First-principles data

We ran PET-MAD-S 1.6 (machine-learned potential) on W2Mo (I4/mmm) and found that its volume is 15.9 A^3/atom.
When rock-salt CaO (Fm-3m) (+3% uniaxial strain along [001], other dimensions held) is calculated with PET-MAD-S 1.6+D3(BJ) (machine-learned potential), the strain-induced change in total energy is 7.679 meV per atom and the tension-positive uniaxial stress is 5.672 GPa.
When L12 Ni3Ge is calculated with DFT-PBEsol, the Voigt-Reuss-Hill Poisson ratio ν_VRH is 0.303, the polycrystalline longitudinal sound velocity is 6.084 km s⁻¹, the transverse sound velocity vt of the polycrystalline aggregate is 3.234 km s⁻¹ and the θD from elastic constants is 484.4 K.
In experiments on Ga1 P1 (zincblende, F-43m) at ambient pressure, the electron mass is 0.35 m_e. We ran DFT-PBE on Ga1 P1 (external pressure of 1 GPa) and found that its electron effective mass m* is 0.32 m_0.
When Ti2InN MAX phase is calculated with DFT-PBEsol, the electronic DOS in a window of about ±0.2 eV centered on the Fermi energy is 0.557 states/eV per atom.
When As1 K4 P1 Zn1 (R3m, rhombohedral) is calculated with DFT-PBEsol, the electron effective mass m* is 0.25 m_0.
When As1 B3 P1 Sb1 (Imm2, orthorhombic) is calculated with DFT-PBEsol, the hole conductivity effective mass (directional harmonic mean) is 0.238 m_0, the modulus of rigidity (Hill average) is 116.0 GPa, the polycrystalline Young's modulus (Hill) is 270.5 GPa, the Voigt-Reuss-Hill Poisson ratio ν_VRH is 0.166 and the Vickers hardness (empirical model) is 17.52 GPa.
When Ta2Si (I4/mcm) is measured, the formation enthalpy is -30 kcal/mol (298 K). We ran LDA+SOC on Ta2Si (I4/mcm) (remark: doubtful: it includes the strain energy of another functional's geometry) and found that its ΔEf is -0.58 eV/atom.
When CuAu-ordered AlGaAs2 is calculated with DFT-HSE06, the computed minimum vertical band gap is 1.780 eV.
When Al1 Cu1 (P-6m2, hexagonal) is calculated with DFT-PBE, the lowest zone-centre optic mode frequency (negative when imaginary) is 171.4 cm^-1.
When antifluorite Be2C is calculated with optB86b-vdW, the computed bandgap energy is 1.24 eV.
We ran DFT-PBE on C4 Nb1 Ta3 (P4/mmm, tetragonal) and found that its electronic DOS in a window of about ±0.2 eV centered on the Fermi energy is 0.316 states/eV per atom.
We ran PET-OMAD-S (machine-learned potential) on B6 Hf2 Lu1 (R-3m, rhombohedral) and found that its volume is 10.0 A^3/atom.
When unstrained NbN (fcc, Fm-3m) is measured, the density is 8.47 g/cm³. When unstrained NbN (δ (NbN II), hexagonal, P63/mmc) is measured, a = 2.968, c = 5.535 Å (X-ray powder diffraction). When anti-NiAs-type NbN (-2% equibiaxial strain in (0001)) is calculated with DFT-PBEsol, the lattice parameter a is 2.899 angstrom, the unit-cell edge length c is 5.570 angstrom, the crystal density is 8.760 g/cm³, the mean nearest-neighbour distance is 2.177 angstrom, the shortest N nearest-neighbour distance is 2.177 angstrom and the distance from N to its farthest first-shell neighbor is 2.177 angstrom.
When Al1 B1 N1 P1 (P3m1, trigonal) (+2.4% equibiaxial strain in (0001)) is calculated with PW91, the volume is 12.3 A^3/atom.
Experimentally, Li3N (P63/mmc) has a = 3.552, c = 6.311 Å (powder, 293 K). Experimentally, Li3N (phase not stated) has a density of 1.27 g/cm³ (hexagonal). When beta-Li3N (P63/mmc) is calculated with DFT-PBEsol, the crystal density is 1.716 g/cm³, the mean nearest-neighbour distance is 2.042 angstrom, the lattice parameter a is 3.524 angstrom, the unit-cell edge length c is 6.270 angstrom and the ⟨dNN⟩ (N site, 11-fold coordination) is 2.185 angstrom.